Calculated properties

YBO2Se (space group Cmc21); SG4; static permittivity: 10.0
Cu₄LiAl (space group C2/m), under uniaxial strain of +1% in the [001] direction; HISS (remark: doubtful: it relaxed to a cell whose proportions differ from the given one's by over 8%); calculated band gap: 0.00 eV
quaternary Heusler CrFeCoGe, under biaxial strain of +1.6% in the (001) plane, other dimensions fixed; r2SCAN+rVV10; net moment: 0.75 μB/atom; vs measured: unstrained CrFeCoGe (F-43m): saturation moment per atom = 0.75 μB (polycrystal, 5 K, M(H) in a PPMS)
NaInS₂ (space group I-42d); HSE06 hybrid DFT; calculated band gap: 3.08 eV; vs measured: NaInS2 (R-3m): band gap = 2.3 eV
TaTcIrAl (space group P4/nmm); HSE06 hybrid DFT (remark: doubtful: it includes the strain energy of another functional's geometry); energy relative to the F-43m order: 62.27 meV/atom
monoclinic benzene (C₆H₆); HSE06+D3 (remark: doubtful: two programs disagree under rVV10); lattice constant a: 5.639 Å; lattice constant b: 5.563 Å; lattice constant c: 7.859 Å
rhombohedral bismuth ferrite, shear strain of +3.6% between the [0001] and [11-20] directions; PBEsol+DMFT; largest lasting moment of a d shell in the paramagnet: 4.685 μB; largest instantaneous moment of a d shell: 4.714 μB
Sr5N2Se2 (space group C2/m), -3% biaxial strain in the (001) plane; MACE-MPA-0 (machine-learned potential); energy relative to the unstrained cell: 13.26 meV/atom; mean in-plane stress, positive in tension: -2.606 GPa
Sc₄RuCo (space group I422), at p = 2 GPa; DFT (PBEsol); density of states within about 0.2 eV of the Fermi level: 1.036 states/eV per atom
BeSn₂ZnTe₄ (space group C2/m); MACE-MPA-0 (machine-learned potential); volume: 26.6 Å³/atom
C₁₀H₅Cl₂NO₂ (space group P-1), at p = 2 GPa; mBJ (remark: doubtful); mean electron mass: 7.37 m_e
Pb₃STeSe (space group C2/m), (100)-plane biaxial strain: -2.4%; HSE06 hybrid DFT; mean electron mass: 0.15 m_e
CaPt2GaSi (space group P4/nmm); WC; volume: 17.9 Å³/atom
LiFeO₃ (space group R-3); LAK (remark: doubtful); mean electron mass: 5.04 m_e
SnGeSeTe (space group R3m), (10-10)-plane biaxial strain: -1%; mBJ; calculated smallest direct gap: 0.527 eV
CSe2 (space group P42/mnm), at 0.5 GPa; HSE06+D3; calculated smallest direct gap: 2.966 eV; elastic constant C11: 5.82 GPa; elastic constant C12: 6.23 GPa; elastic constant C13: 4.51 GPa; elastic constant C33: 7.22 GPa; elastic constant C44: 1.79 GPa